Computed values

| formula | space group | case | functional | remark | result | expt. |
|---|---|---|---|---|---|---|
| monoclinic Ba2Ga4Te3Se5 | Pm, No. 6 | - | PBEsol | - | longitudinal speed of sound in a polycrystal 3.042 km/s; transverse speed of sound in a polycrystal 1.721 km/s; elastic Debye temperature 182.6 K | - |
| triclinic AgMgBO3 | P-1, No. 2 | - | SevenNet-0 (machine-learned potential) | - | volume 11 Å³ per atom | - |
| Hg4S2SeTe | Amm2 | on the lattice of Cd4S2SeTe | r²SCAN | without LO-TO splitting | highest zone-center phonon frequency 254 cm⁻¹ | - |
| MgZn3O4 | Pm | - | r²SCAN | - | lowest optical phonon at the zone centre (negative if imaginary) 93.15 cm⁻¹; mean electronic relative permittivity 3.808; long-wavelength refractive index (mean over directions) 1.951 | - |
| rhombohedral Be2Hg2Zn3Te7 (beryllium mercury zinc telluride) | R3m, No. 160 | - | PBEsol | - | mean electron effective mass 0.07 electron masses | - |
| orthorhombic Sc4FeRu3In4 intermetallic | Imm2, No. 44 | - | r²SCAN | doubtful: a missing or small moment may come from starting with too little spin, or none | volume 18 Å³ per atom | - |
| monoclinic CuAl intermetallic | P2/m, No. 10 | - | PBEsol | - | volume 13 Å³ per atom | CuAl (C2/m): volume = 14.03 Å³/atom (diffraction) |
| rhombohedral NaAgF6 (sodium silver fluoride) | R-3, No. 148 | uniaxial strain ε = +2% along [1-100] | r²SCAN | doubtful: two programs disagree under PBEsol | volume 14 Å³ per atom | - |
| monoclinic SbNO | Cc, No. 9 | biaxial ε_∥ = -0.5%, (001) plane | HSE06 | - | lowest optical phonon at the zone centre (negative if imaginary) 124.1 cm⁻¹ | - |
| rhombohedral hafnium disulfide (HfS2) | R-3m, No. 166 | at a pressure of 0.5 GPa | HSE06+D3 | - | lattice constant a 3.610 Å; lattice constant c 18.09 Å; density 5.920 g/cm³; mean distance to the nearest neighbour 2.529 Å; shortest distance from Hf to its first shell of neighbours 2.529 Å; longest distance from Hf to its first shell of neighbours 2.529 Å | HfS2 (hexagonal, P-3m1) at ambient pressure: density = 6.03 g/cm³ (theoretical density) |
| tetragonal Ca3BN3 | P4/mmm, No. 123 | - | HSEsol | - | volume 14 Å³ per atom | volume = 14.78 Å³/atom (diffraction) |
| orthorhombic Ag2FeSiS4 | Fmm2, No. 42 | - | PBEsol | - | volume 20 Å³ per atom | - |
| rhombohedral LaAuCuGa intermetallic | R3m, No. 160 | in the LaNiCuGa lattice | SG4 | - | density of states within about 0.2 eV of the Fermi level 0.661 states/eV per atom; mean Fermi velocity 4.102 10⁵ m/s | - |
| tetragonal Ta4MnCo intermetallic | I422, No. 97 | - | r²SCAN | - | density of states within about 0.2 eV of the Fermi level 0.956 states/eV per atom | - |
| ScHfIrPd | F-43m | - | rSCAN | - | formation energy -1.0 eV per atom | - |
| trigonal Ca3S2Se | P-3m1, No. 164 | biaxial ε_∥ = -2.4%, (10-10) plane | WC | - | theoretical smallest direct gap 2.649 eV | - |